Calculated properties

## nickelphosphide (trinickel phosphide)
LAK results
volume: 11.1 Å³/atom
lab value: volume = 10.98 Å³/atom (diffraction)

## strontium chromate in P2₁/c, no. 14
r²SCAN+rVV10 results
volume: 14.0 Å³/atom
lab value: volume = 14.26 Å³/atom (diffraction)

## Cs2CdGe3S8 in P212121
HSE06 hybrid DFT results
volume: 31.6 Å³/atom
lab value: volume = 28.32 Å³/atom (293 K, diffraction)

## strontium metatantalate in Pnma, no. 62
SCAN results
volume: 13.0 Å³/atom
lab value: volume = 13.12 Å³/atom (diffraction)

## TaPt3 in P21/m
RPBE results
volume: 16.2 Å³/atom
lab value: volume = 15.35 Å³/atom (diffraction)

## Tl₂Hg₃Te₄ in C2/c, no. 15
DFT (PBEsol) results
volume: 31.1 Å³/atom
lab value: volume = 31.42 Å³/atom (293 K, diffraction)

## K₃Nb₂AsSe₁₁ in Cc, no. 9
B3LYP results
remark: it relaxed far from the starting structure
volume: 32.4 Å³/atom
lab value: volume = 27.76 Å³/atom (diffraction)

## Mn₃Ta₂O₈ in I4₁/a, no. 88
DFT-LDA results
volume: 11.2 Å³/atom
lab value: volume = 11.81 Å³/atom (100 K, diffraction)

## L12 LuPt3 in Pm-3m
BLYP results
volume: 18.1 Å³/atom
lab value: volume = 16.33 Å³/atom (diffraction)

## CsYHgSe3 in Cmcm
rev-vdW-DF2 results
volume: 30.9 Å³/atom
lab value: volume = 30.65 Å³/atom (153 K, diffraction)

## K₃B₆O₁₀Br in R3m, no. 160
DFT (PBE) results
volume: 13.6 Å³/atom
lab value: volume = 13.08 Å³/atom (293 K, diffraction)

## orthorhombic BeSiN2 in Pna21
PBE0 results
volume: 8.3 Å³/atom
lab value: volume = 8.36 Å³/atom (diffraction)

## VCl3 in R-3
r²SCAN-L results
volume: 23.3 Å³/atom
lab value: volume = 22.62 Å³/atom (diffraction)

## Ti3AlC2 in P63/mmc
PBEsol, at 300 K with vibrations, on the crystal relaxed again in that results
volume: 12.5 Å³/atom

## B2 ruthenium aluminide
r²SCAN+D4 results
volume: 13.2 Å³/atom
lab value: volume = 13.39 Å³/atom (diffraction)

## pyrite-type MnTe2 in Pa-3
r2SCAN meta-GGA results
volume: 28.0 Å³/atom
lab value: volume = 27.89 Å³/atom (diffraction)